InGaO3 (indium gallium oxide) [P6_3/mmc], temperature: 300; Boltzmann equation in PET-MAD, on a structure that the potential relaxed and DFT didn't; ratio of coherences' conductivity κ_C to total lattice thermal conductivity at 300 K (Boltzmann equation, machine-learned force field): 1 %; four-phonon scattering fraction for heat-carrying phonons at 300 K (BTE, MLIP): 4 %; Λ_50 at 300 K (phonon BTE, MLIP): 87.1 nm
B2 PdIn; PBEsol; room-temperature resistivity: 12 μΩ cm
KBiSe2 (potassium bismuth selenide) [R-3m]; DD-r2SCANH with spin-orbit coupling; calculated band-gap energy: 1.4 eV; vs expt.: optical gap = 1.09 eV (at room temperature, by diffuse reflectance, on a powder)
Au-Zr-Al compound Au2ZrAl [Fm-3m]; r2SCAN; ΔH_f: -0.6 eV atom⁻¹
Cd2V2O7 (cadmium vanadium oxide) [C2/m]; HSE06; calculated min. direct gap: 4.21 eV
Li4BN2Cl [P4/mmm]; r2SCAN; magnetization M: 0.0 μ_B/atom
CaZrF6 (calcium zirconium fluoride) [P-1]; r2SCAN; ρ_calc: 4.07 g/cm³; decomposition energy ΔE_d (compound minus competing phases): 11 meV/atom; cohesive energy per atom: 5.77 eV atom⁻¹
Ti3SiC2 [P63/mmc]; PBEsol; ω_ln: 33.6 meV; λ_ep⟨(ħω)²⟩: 550 meV²
HoPd2Ge2 (holmium palladium germanide) [I4/mmm]; r2SCAN; ρ_calc: 9.63 g/cm³; decomposition energy ΔE_d (compound minus competing phases): -5 meV/atom; DOS at the Fermi level: 0.47 per eV per atom
Nb6SnSb (niobium tin antimonide) [Pm-3]; r2SCAN; majority-minus-minority spin polarisation of the current: 0.0 %
SrAl2Si2 (strontium aluminum silicide) [I4/mmm]; linear response in r2SCAN; electron-phonon coupling constant λ: 0.25
Ga2SnSiS6 [P1]; r2SCAN+rVV10; calculated min. direct gap: 2.85 eV
PbNbS2 (lead niobium sulfide) [P-6m2]; PBEsol with the coupling to phonons, with spin-orbit coupling; Sommerfeld constant γ calculated with spin-orbit interaction: 4.96 mJ/(mol K²)
MgIrAl2 [P42/mnm]; r2SCAN; majority-minus-minority spin polarisation of the current: 0.0 %; smallest principal value of the plasma frequency tensor: 1.58 eV; largest plasma energy ħω_p along any direction: 1.76 eV; ρλ: 74.4 10⁻¹⁶ Ω m²; ρλ along the best axis: 63.2 10⁻¹⁶ Ω m²; worst-axis ρλ product: 81.6 10⁻¹⁶ Ω m²
Na3MoO4Cl [P-43m]; r2SCAN, of the electrons alone, at long wavelengths; index of refraction: 1.603; birefringence: 0.000
CsGaTe2 (cesium gallium telluride) [I-4m2]; r2SCAN+rVV10; ΔH_f: -0.8 eV atom⁻¹
BeWO4 [I41/amd]; HSE06; calculated min. direct gap: 3.79 eV
Hf-Be compound HfBe2 [Fd-3m]; r2SCAN; mean atomic volume: 13 Å^3/atom
wurtzite ZnTe [P63mc]; r2SCAN; ρ_calc: 5.61 g/cm³; decomposition energy ΔE_d (compound minus competing phases): 6 meV/atom; cohesive energy per atom: 2.43 eV atom⁻¹; vs expt.: ZnTe (F-43m): cohesive energy = 2.28 eV per atom (heats of formation); ZnTe (zincblende, F-43m): density = 5.64 g/cm³
BaGaSiH [P3m1], carriers: holes, per-atom: 0.05; r2SCAN; superconducting T_c at 0.05 holes/atom (r2SCAN): 2.7 K; superconducting critical temperature T_c at a hole doping of 0.05 per atom (anisotropic theory, r2SCAN): 2.8 K; e-ph coupling parameter for 0.05 doped holes per atom using the r²SCAN functional: 0.51; r2SCAN ω_ln for hole doping of 0.05 per atom: 23.1 meV
La2UO6 (lanthanum uranium oxide) [P-3m1]; r2SCAN; static ε_r: 22
Sr-Tl compound Sr3Tl5 [Cmcm]; r2SCAN; ρ_calc: 8.24 g/cm³; decomposition energy ΔE_d (compound minus competing phases): 22 meV/atom; cohesive energy per atom: 2.42 eV atom⁻¹; DOS at the Fermi level: 0.50 per eV per atom
LaBr3(ClO2)2 [P-1]; HSE06; calculated band-gap energy: 2.3 eV
RbDy2CuSe4 [Cmcm]; r2SCAN (remark: 4f moments left out); magnetization M: 0.0 μ_B/atom
Zr5BSb3 [P6_3/mcm]; a learned potential, at 300 K with vibrations, on a structure that the potential relaxed and DFT didn't; volume at 300 K from a machine-learned potential including vibrational effects: 19.73 Å^3/atom
Sc3Ti2Si3 (scandium titanium silicide) [P6_3/mcm]; r2SCAN (remark: the magnetic order is undecided); magnetization M: 0.3 μ_B/atom
Hg3HfCl6 (mercury hafnium chloride) [P-1]; r2SCAN with spin-orbit coupling; r²SCAN spin-splitting energy ΔE at the VBM: 0.000 meV; valence-band-edge Rashba constant calculated with r²SCAN: 0.00 eV Å; spin splitting at the bottom of the conduction band with the r2SCAN meta-GGA: 0.000 meV; CBM Rashba splitting parameter calculated with r²SCAN: 0.00 eV Å; r2SCAN VBM valley splitting: 0.000 meV
Mg7Ge4 (magnesium germanide) [P-43m]; r2SCAN; root mean square Fermi velocity: 4.31 10⁵ m/s
LiAlF4 (lithium aluminum fluoride) [I-4]; r2SCAN+rVV10; minimum optical phonon frequency at q = 0: 33 1/cm; ω_max(Γ) with LO–TO splitting: 850 1/cm
ice XI (H2O); rev-vdW-DF2; magnetization M: 0.0 μ_B/atom
chalcopyrite CuFeS2, share: 10; HSE06 with 10% exact exchange; HSE06 gap at a Fock exchange fraction of 10%: 0.57 eV; vs expt.: band gap = 0.53 eV (chalcopyrite, 298 K)
InOI [Cmcm]; r2SCAN; VB1–VB2 splitting at the VBM: 0.23 eV; minimum energy separation to the next conduction band for states near the CBM: 2.06 eV; minimum energy spacing between the highest and second-highest valence bands near the band edge: 0.21 eV; absolute CBM offset between spin channels: 0.00 eV; magnitude of the exchange splitting of the valence band edge: 0.00 eV; mean in-plane m_e* (r²SCAN): 0.29 m_e